Computed values

[DFT-r2SCAN] Ti4Co3Ni (Amm2): average DOS within approximately ±0.4 eV of the Fermi level = 0.786 states/eV per atom
[LDA+SOC] WUC2 (Pnma), (001) facet, 11.0 Å film: work function φ = 5.06 eV
[DFT-PBEsol] hexagonal close-packed nickel, (10-11) facet, 5.6 Å film: average nearest-neighbor distance ⟨dNN⟩ = 2.409 Å, separation of the film's two opposite outermost atomic planes = 3.944 Å, shortest interatomic distance = 2.399 Å
[DFT-r2SCAN] PdCo2Ti2 (P4/mbm), (101) facet, 5.3 Å film: work function φ = 3.86 eV
[DFT-r2SCAN] dimagnesium germanide (Mg2Ge) (P-62m), (10-10) facet, 6.2 Å film: work function φ = 3.96 eV
[DFT-r2SCAN] Si3Ge2Sn (Cm), As incorporated on the Ge sublattice (As_{Ge}) (next to 1 Ge, 1 Si and 2 Sn), 1 in 12: a-axis lattice constant = 13.37 Å, unit-cell parameter b = 4.012 Å, c-axis lattice parameter = 5.723 Å, average bond length at the dopant site (4 nearest neighbors) = 2.561 Å, ΔV_atom/V_atom = -0.061 %
[DFT-PBEsol] PdMgSr, (100)-oriented film, about 8 Å thick, with Ni for the outermost Pd: average nearest-neighbor distance ⟨dNN⟩ = 2.748 Å, geometric thickness (center to center of the outermost atoms) = 6.124 Å, minimum distance d_min from a substitution site to any atom in the rest of the slab = 2.445 Å
[PBEsol+D3] Mg2SbAsSe6 (R3): mean atomic volume = 24.7 A^3/atom
[DFT-PBEsol] ThCr2Si2-type Fe2TbGe2: net spin moment = 1.37 Bohr magnetons per atom; vs measured: saturation moment per atom 1.7 μB (in a saturating field, along c, 2 K, SQUID magnetisation at 70 kOe)
[DFT-PBEsol] PtCo4Fe3 (I4/mmm), neutral Fe-on-Pt antisite defect (Fe_{Pt}), 32-atom cell, from the pure elements: ΔEf = 0.13 eV
[PET-MAD-S 1.6 (machine-learned potential)] Zr8Ge2C3N3 (P-3m1), neutral C-on-N antisite defect (C_{N}) (site 2 of 2), 48-atom cell, from the pure elements: ΔEf = 1.25 eV
[DFT-r2SCAN] ordered Nb2Se1.5S1.5 (Pm): mean interatomic distance between niobium and its 6 nearest neighbouring atoms = 2.608 Å